formula; space group; system; theory; remark; result; experimental value
Al2 Se1 Si2 Te1; P2/m; -; rev-vdW-DF2; -; mean atomic volume 25.5 Å^3/atom; -
Ni4 Sc3 Zn2; C2/m; -; vdW-DF2; doubtful: it includes the strain energy of another functional's geometry; formation energy per atom -0.46 eV atom⁻¹; -
Ag2 Te3; Immm; -; DFT (PBEsol); without LO-TO splitting; highest-frequency Γ mode without LO–TO splitting 157 cm-1; -
C1 I1 N1; R3m; at p = 2 GPa; HSE06+BSE; -; "Eb (lowest direct exciton) 1.329 eV; energy of the lowest optically active exciton 4.252 eV; RI at 589 nm (incl. excitons) 2.134"; -
KMg4As3; P4/mmm; -; optPBE-vdW; -; formation energy per atom -0.70 eV atom⁻¹; -
Pd1 Ru8; I4/mmm; -; HSE06 hybrid DFT; -; formation energy per atom 0.16 eV atom⁻¹; -
Fe2PtAgNi4; P4/mmm; -; DFT (PBEsol); -; "Hill-averaged shear modulus GH 91.19 GPa; VRH Young's modulus 238.7 GPa; c11 290.1 GPa; c12 157.3 GPa; c13 173.9 GPa; c33 279.6 GPa"; -
Au1 F6 Ga1 Na2; C2/m; lattice fixed to that of Ag2AuGaF6; HSE06 hybrid DFT; -; computed smallest direct gap 4.614 eV; -
carbon (C); C2/m; uniaxial [100] strain of +0.5%; vdW-DF2; -; average electron effective mass 0.47 m_0; unstrained C (diamond, Fd-3m): electron mass 0.386 m_e (single crystal, conductivity, time-resolved cyclotron resonance)
GeBiSe3; R-3; -; PET-OMAD-S+D3(BJ) (machine-learned potential); -; "c44 22.19 GPa; Poisson's ratio νH in the Hill approximation 0.286"; -
Co2AlSi2; P-3m1; -2% biaxial strain in the (0001) plane; r2SCAN meta-GGA; -; mean atomic volume 11.7 Å^3/atom; -
Au1 Sc1 Sn1; Pnma; -; PET-MAD-S 1.6 (machine-learned potential); -; mean atomic volume 21.2 Å^3/atom; Au1 Sc1 Sn1 (F-43m): volume 22.04 Å³/atom (diffraction)
Ba4Al6O12Te; I-43m; -; mBJ; -; average electron effective mass 0.47 m_0; -
Se1 Sn1 Te1; I212121; -; DFT (PBEsol); doubtful: it relaxed to a cell whose proportions differ from the given one's by over 8%; median of the energy distribution of optical transitions 2.940 eV; -
Zn7S3Se4; Imm2; -; Stillinger-Weber (force field); -; mean atomic volume 21.5 Å^3/atom; -
Ba3 Ge2 O8 Sr1; Amm2; -; HSE06 hybrid DFT; -; computed Eg 4.29 eV; -
Ge1 Sb2 Sr1 Zn1; Cmc21; -; PET-MAD-S 1.6 (machine-learned potential); without LO-TO splitting; highest-frequency Γ mode without LO–TO splitting 177 cm-1; -
C3 Hf4 O1; Cmmm; -; DFT-LDA; doubtful: it includes the strain energy of another functional's geometry; formation energy per atom -1.56 eV atom⁻¹; -
Al1 Co6 Ga1; P4/mmm; +1.5% (110) biaxial strain; rMS-RPBEl; -; "density of electronic states g(E) within roughly 0.2 eV on either side of the Fermi level 0.695 states/eV per atom; spin polarization ratio near the Fermi energy -51.04 %; largest atomic spin magnetic moment 1.665 μB"; -
Al2 Cu2 Ru1; I4/mmm; -; MACE-MPA-0 (machine-learned potential); -; "Hill-averaged shear modulus GH 86.41 GPa; VRH Young's modulus 218.6 GPa; c11 259.3 GPa; c12 114.8 GPa; c13 106.7 GPa; c33 223.0 GPa"; -
Ti6In2N; P-3m1; at 3 GPa; PBEsol+DMFT; -; "largest long-lived d-shell local moment in the paramagnetic state 0.286 μB; largest instantaneous d-shell moment m_inst 1.653 μB; quasiparticle mass enhancement 1.368"; -
B2 Cr1 V1; Amm2; -; PET-OMat-S (machine-learned potential); -; formation energy per atom -0.70 eV atom⁻¹; -
Cu6 Si1; P4/mmm; -; DFT (PBEsol); -; B0 148 GPa; -
Co1 Fe6 Ni1 Pt2; P4mm; -; SevenNet-l3i5 (machine-learned potential); -; formation energy per atom -0.16 eV atom⁻¹; -